DFT results

formula  symmetry  system  theory  remark  result  measured
w-boron nitride  -  +1% biaxial strain in the (11-20) plane  PBEsol  without LO-TO splitting  highest optical phonon frequency at Γ 1103 cm^-1  unstrained BN (hexagonal, AA' stacking, P63/mmc): highest zone-centre phonon 1367 cm⁻¹ (infrared spectroscopy)
SrPtF  No. 166  -  PBEsol  -  formation energy -2.2 eV atom⁻¹  -
In2SSe2  No. 109  -  r2SCAN+rVV10  -  directional harmonic mean hole mass ⟨1/mh*⟩⁻¹ 0.474 m₀  -
Sc3TiN4  No. 65  -  PBEsol  -  volume 11 Å³ per atom  -
ZnInGaS4  No. 82  -  PBEsol  -  volume 22 Å³ per atom  -
CrB-type yttrium monosilicide  No. 63  +1.6% uniaxial strain along [100]  r2SCAN+D3(BJ)-ATM  -  volume 22 Å³ per atom  -
Hf3VP4  No. 156  on the lattice of Hf3TiP4  r2SCAN+rVV10  -  magnetic moment per atom 0.2 μB per atom  -
Sn3Si7  No. 119  on the lattice of Ge3Si7  MACE-MPA-0 (machine-learned potential)  without LO-TO splitting  highest optical phonon frequency at Γ 521 cm^-1  -